crystal; symmetry; case; functional; remark; top zone-centre optical mode [1/cm]; observed
zincblende CdS; F-43m; +1% (110) biaxial strain; GGA-PBEsol; without LO-TO splitting; 232; CdS (F-43m): highest zone-centre phonon = 246 cm⁻¹ (film, 4.1 nm, 100 K, in situ resonant Raman)